Computed values

* ordered Ta0.5Nb0.5Mo2 in P-3m1: PET-OMat-S (machine-learned potential) average volume per atom 16.5 A^3/atom
* RbCl2 in C2/m, on the lattice of CsCl2: BEEF-vdW (remark: without LO-TO splitting) ω_max(Γ) 334 1/cm
* dicopper tin trisulfide in Imm2, at 12 GPa: GGA-PBEsol electronic density of states near the Fermi level (within about 0.2 eV) 0.029 states/eV per atom
* ordered LiTa0.5Nb0.5Se3 in R3: HISS+SOC B_0 49 GPa
* SrSnO3 in Cmcm: PET-OMAD-S (machine-learned potential) G_Hill 68.68 GPa, isotropic Young's modulus in the Voigt–Reuss–Hill (VRH) scheme 175.5 GPa, Poisson's ratio (Hill) 0.278, polycrystalline longitudinal sound velocity 5.899 km/s, polycrystalline transverse sound velocity 3.272 km/s, Debye temperature from elastic wave velocities 459.5 K
* SrCa2Cd in P4mm: HSE06 (remark: doubtful: it includes the strain energy of another functional's geometry) ΔH_f -0.15 eV/atom
* Cs3TlF4 in R3m: HSE06 calculated energy band gap 5.23 eV
* ordered Sc0.4In0.4Al0.2N in R3m: LDA average volume per atom 10.9 A^3/atom
* LaYIr2B2N2 in P4mm: PET-OMat-S (machine-learned potential) elastic constant C44 85.80 GPa, Poisson's ratio (Hill) 0.304, polycrystalline longitudinal sound velocity 5.611 km/s, polycrystalline transverse sound velocity 2.976 km/s, Debye temperature from elastic wave velocities 413.3 K
* SnO in Pmn21, +2.4% shear strain between [100] and [001]: rVV10 lowest zone-center optical phonon frequency (negative if imaginary) 93.45 1/cm
* Sr4GeSe5 in I4: GGA-PBEsol calculated E_g^dir 2.357 eV
* Co2RuSi2 in I4/mmm, +1% biaxial strain in the (001) plane: r²SCAN (remark: without LO-TO splitting) ω_max(Γ) 542 1/cm
* ordered Si0.3Ge0.7 in R3m: MS-PBEl m_h* (harmonic average over directions) 0.112 mₑ
* Rb2PdHg2Cl8 in C2/m: PET-OMat-S (machine-learned potential) ΔH_f -1.21 eV/atom
* SrLa2S2F4 in I4/mmm, +0.5% biaxial strain in the (001) plane: AM05 calculated E_g^dir 1.752 eV
* LiNbO3-type zinc metagermanate in R3c: LDA calculated E_g^dir 1.881 eV
* Hf3WC4 in Pm-3m: PET-OMAD-S (machine-learned potential) G_Hill 169.8 GPa, isotropic Young's modulus in the Voigt–Reuss–Hill (VRH) scheme 417.4 GPa, elastic constant C11 564.2 GPa, elastic constant C12 102.6 GPa, elastic constant C44 138.1 GPa, Poisson's ratio (Hill) 0.229
* Cu3InRh2O6 in C2/m: GGA-PBEsol B_0 165 GPa
* CdZn2SeTe2 in P2, +1.2% uniaxial strain along [010]: DD-PBE0 calculated energy band gap 0.68 eV
* L12 TiCo3, -1.2% biaxial strain in the (110) plane: GGA-PBEsol (remark: doubtful: the cells may be in different spin or electronic states, so their differences needn't come from the stated change) average volume per atom 10.9 A^3/atom [measured: unstrained TiCo3 (Pm-3m): volume = 11.38 Å³/atom (diffraction)]
* B5P3AsSb in R3m: MS1 calculated E_g^dir 2.018 eV
* ordered Al0.8Ga0.2As in Imm2: r²SCAN calculated energy band gap 1.79 eV
* AuIn3As2Te2 in P-4m2: GGA-PBEsol average volume per atom 30.3 A^3/atom
* Ba2ZnPb in Fm-3m: LDA calculated energy band gap 0.00 eV